Calculated properties

formula, space group, case, functional, remark, result, measured
As₂Ga₄PSb, R3m, -, MACE-MPA-0 (machine-learned potential), without LO-TO splitting, highest optical phonon frequency at Γ 346 1/cm, -
CuInNb₄, I422, -, HSE, -, electronic DOS in a window of about ±0.2 eV centered on the Fermi energy 0.626 states/eV per atom, -
Hf₂S₈SnZr, C2/m, -, rev-vdW-DF2, doubtful: it includes the strain energy of another functional's geometry, heat of formation -1.38 eV atom⁻¹, -
LaLuO₃, R-3, -, B3PW91, -, calculated minimum direct energy gap 6.159 eV, "LaLuO3 (Pnma): optical gap = 5.6 eV (at an unstated temperature, on a single crystal)"
RuCu2Al, Pmmm, -, PET-OMAD-S (machine-learned potential), without LO-TO splitting, highest optical phonon frequency at Γ 364 1/cm, -
BiCdPSi, I2₁2₁2₁, uniaxial strain ε = +2.4% along [010], CAM-B3LYP, -, E_strained − E_unstrained 3.064 meV per atom; uniaxial normal stress (compression negative) 1.577 GPa, -
MgZn7Si4, P-43m, -, PET-OMat-S (machine-learned potential), -, average volume per atom 17.7 Å3/atom, -
Cs3SO4F, P-43m, -, mBJ, -, electron effective mass m* 0.99 mₑ, -
Cd4ZnS5, R3m, -, SevenNet-l3i5+D3(BJ) (machine-learned potential), -, average volume per atom 24.0 Å3/atom, -
AlBa₂O₆Ru, Fm-3m, -, DFT-LDA, not the ground state, magnetic moment per atom 0.22 μ_B/atom, -
GeSb₂Se₅Sn, R3m, -, r2SCAN+rVV10, -, average volume per atom 26.6 Å3/atom, -
CdPd₂Pt, Cmmm, -, optB88-vdW, -, electronic DOS in a window of about ±0.4 eV centered on the Fermi energy 0.825 states/eV per atom, -
Pb3Se4, Pbam, -, PET-MAD-S 1.6 (machine-learned potential), -, lowest zone-center optical phonon frequency (negative if imaginary) 16.81 1/cm, -
AgLi2LaP2, P-3m1, -, r²SCAN, -, average volume per atom 18.2 Å3/atom, -
CaCuPtSi2, I-4m2, "+2.4% biaxial strain in the (001) plane, other dimensions held", rVV10, -, calculated bandgap 0.00 eV, -
Ba₂Sb, Fm-3m, -, HSE, -, stiffness matrix element C44 7.83 GPa; Poisson's ratio (Hill) 0.311; longitudinal sound velocity v_l (polycrystalline) 2.895 km/s; shear sound speed (polycrystalline) 1.516 km/s; θ_D from the mean sound velocity 140.4 K, -
HfPtSe₆Sn, R3, under 4.5 GPa pressure, HSE06+D3(BJ), -, average volume per atom 21.3 Å3/atom, -
CNNbTa, Pmm2, -, PET-OMat-S (machine-learned potential), -, lowest zone-center optical phonon frequency (negative if imaginary) 166.6 1/cm, -
CuTiY, P4/nmm, -, GGA-PBEsol, -, compression modulus 86 GPa, -
AlBiIn₃P₃, R3m, -, GGA-PBEsol, -, stiffness matrix element C44 24.20 GPa; Poisson's ratio (Hill) 0.301; longitudinal sound velocity v_l (polycrystalline) 4.262 km/s; shear sound speed (polycrystalline) 2.275 km/s; θ_D from the mean sound velocity 253.2 K, -
Fe₃PbSn₂, P6/mmm, -, HSE, not the ground state, electronic DOS in a window of about ±0.2 eV centered on the Fermi energy 0.302 states/eV per atom; spin polarization near the Fermi level 3.07 %; largest on-site spin moment 3.032 Bohr magnetons, -
LaRuSn₃, I4mm, -, DFT-LDA, doubtful: it includes the strain energy of another functional's geometry, heat of formation -0.49 eV atom⁻¹, -
B₆MoSc₂, P6/mmm, -, rSCAN, doubtful: it includes the strain energy of another functional's geometry, heat of formation -0.85 eV atom⁻¹, -
chalcostibite CuSbS2, Pnma, at 6 GPa, HSE, -, calculated minimum direct energy gap 1.891 eV, "CuSbS2 (Pnma) at ambient pressure: smallest direct gap = 1.6 eV (300 K, optical absorption)"
CdLaZn₄, P4/mmm, -, GGA-PBEsol, -, calculated bandgap 0.00 eV, -
Sb₂V, I4/mcm, -, r²SCAN, without LO-TO splitting, highest optical phonon frequency at Γ 237 1/cm, -
Ge₈Pb₃Si, P1, -, AM05, -, electronic DOS in a window of about ±0.4 eV centered on the Fermi energy 0.101 states/eV per atom, -
SiTiZn₂, P4/mmm, "+2% biaxial strain in (001), no Poisson relaxation", r²SCAN, -, ⟨d_NN⟩ 2.710 angstrom; d_min(Si–first shell) 2.710 angstrom; longest Si bond length in the first coordination shell 2.760 angstrom, -
CuLa, R-3m, -, GGA-PBEsol, -, average volume per atom 24.3 Å3/atom, -
BaFLaS₂, P4/nmm, -0.5% isotropic strain within the (100) plane, r²SCAN, without LO-TO splitting, highest optical phonon frequency at Γ 373 1/cm, -
Co₆GeSi₂Zn₃, Cmmm, -, HSE, -, calculated bandgap 0.00 eV, -
LiRbSe, P4/nmm, -, DFT-LDA, -, calculated minimum direct energy gap 2.488 eV, -